AM05 predicts that hexagonal close-packed Sn has a compression modulus of 55 GPa. Experimentally, Sn (I41/amd) has a bulk modulus of 58.2 GPa (cast). GGA-PBEsol predicts that the magnesium oxide MgO in R3m has a theoretical Eg of 3.5 eV. Measurements on MgO (rock salt, Fm-3m) find a band gap of 7.83 eV. r²SCAN predicts that cubic CaSiO₃ perovskite in Pm-3m (ε_[001] = -4.5%, uniaxial) has a theoretical Eg of 5.0 eV. HSE06+D3 predicts that As₂S₂Se in R3m has an electron band mass of 0.20 m_e. HSE gives HfO2 in P42/nmc a unit-cell parameter a of 3.556 Å, a unit-cell edge length c of 5.152 Å, a theoretical density of 10.73 g/cm3, a ⟨dNN⟩ of 2.053 Å, a minimum first-shell distance around O of 2.053 Å and a maximum distance from O to its first-shell neighbors of 2.576 Å. When HfO2 (phase not stated) is measured, the density is 10.2 g/cm³. r²SCAN predicts that NbW₅Mo intermetallic in Fmm2 ((001)-plane biaxial strain: +2.25%) has a volume of 17 Å³/atom. MACE-MPA-0 (machine-learned potential) gives CoPtCu₃Al₃ intermetallic in P4mm (remark: without LO-TO splitting) a highest phonon wavenumber at q = 0 (without LO–TO splitting) of 336 cm-1. HSE predicts that Ta3NbRu4 in I4/mmm has a theoretical Eg of 0.0 eV. HSE gives the cesium gallium sulfide CsGa₅S₈ in C2/m a theoretical Eg of 2.8 eV. GGA-PBEsol predicts that Cd2Mg4S5Se in P3m1 (+1.5% shear strain between [11-20] and [0001]) has a theoretical Eg of 1.3 eV. PET-MAD-S 1.6 (machine-learned potential) gives TiTa₂Mo intermetallic in Pm-3m an enthalpy of formation of -0.1 eV per atom. r²SCAN gives Sc₂S₂Se in Immm (+1.5% shear deformation between [001] and [100]) a theoretical Eg of 1.6 eV. MACE-MPA-0 (machine-learned potential) predicts that the manganese nickel bismuth sulfide MnNi₂Bi₃S₆ in C2/m has a volume of 21 Å³/atom. GGA-PBEsol predicts that Ba₄Sn intermetallic in I4/m has a compression modulus of 12 GPa. HSE06+BSE predicts that LiSeAsS in Cm has a 50th-percentile optical transition energy of 1.631 eV. DFT-LDA predicts that the lanthanum copper sulfide La₂Cu₂S₅ in P4₂/m (remark: doubtful: it includes the strain energy of another functional's geometry) has an enthalpy of formation of -1.3 eV per atom.